Computed values

According to r2SCAN+U, KBa7Fe2Ti3Nb3O24 in R3m has an enthalpy of formation of -3.10 eV per atom. At the r2SCAN level, ScNiP in Pnma shows an enthalpy of formation of -1.28 eV per atom. According to r2SCAN+U, CrNbO4 (chromium orthoniobate) in Pbcn has an enthalpy of formation of -2.75 eV per atom. At the r2SCAN+rVV10 level, SnGeSeS in P21/m shows an enthalpy of formation of -0.36 eV per atom. At the r2SCAN level, CoHf2NbS6 in R-3 shows an enthalpy of formation of -1.39 eV per atom. According to r2SCAN, Mg2AgB3 in Cmcm has an enthalpy of formation of -0.10 eV per atom. At the r2SCAN+rVV10 level, InSi2P in Pmm2 shows an enthalpy of formation of -0.12 eV per atom. According to r2SCAN, Dy2O2Se in P-3m1 has an enthalpy of formation of -3.46 eV per atom. At the r2SCAN level, Zr2TiO3 in P-62m shows an enthalpy of formation of -2.83 eV per atom. At the r2SCAN+rVV10 level, MgAl2Te4 in P-42m shows an enthalpy of formation of -0.67 eV per atom. At the r2SCAN level, YAgO2 in R-3m shows an enthalpy of formation of -2.48 eV per atom. At the HSE06 level, kesterite Cu2ZnSiTe4 shows an enthalpy of formation of -0.32 eV per atom. At the r2SCAN+rVV10 level, InSn3GeTe5 in R3m shows an enthalpy of formation of -0.24 eV per atom. At the HSE06+D3 level, WSe2 (tungsten(IV) selenide) in P-6m2 shows an enthalpy of formation of -0.63 eV per atom. Experiment gives WSe2 (P63/mmc) a formation enthalpy of -185.3 kJ/mol (298 K). At the r2SCAN+rVV10 level, SrZnO2 (strontium zincate) in Pnma shows an enthalpy of formation of -2.38 eV per atom. At the r2SCAN level, SrLa2Si6ON10 in P4bm shows an enthalpy of formation of -1.59 eV per atom. At the r2SCANh level, Na2CaMg3Al2S8 in P1 shows an enthalpy of formation of -1.62 eV per atom. According to r2SCANh, HfO2 (hafnium dioxide) in P2_1/c has an enthalpy of formation of -3.76 eV per atom. When HfO2 (phase not stated) is measured, the formation enthalpy is -1113.7 kJ/mol. At the revTPSS level, Ti2FeRu in Fm-3m shows an enthalpy of formation of -0.57 eV per atom. At the rev-vdW-DF2 level, HfPo2Te3 in Cmcm shows an enthalpy of formation of -0.38 eV per atom. At the PBEsol level, ZnGa3 in Pm-3m shows an enthalpy of formation of 0.04 eV per atom. According to r2SCAN, Pb4Sn2TaAsO13 in Pmn2_1 has an enthalpy of formation of -1.80 eV per atom. According to r2SCAN, rutile tin(IV) oxide has an enthalpy of formation of -1.87 eV per atom. When SnO2 (P42/mnm) is measured, the formation enthalpy is -580.7 kJ/mol, or -2.006 eV/atom (tetragonal, 298 K). At the r2SCAN level, Ni6Zn in R-3 shows an enthalpy of formation of -0.05 eV per atom.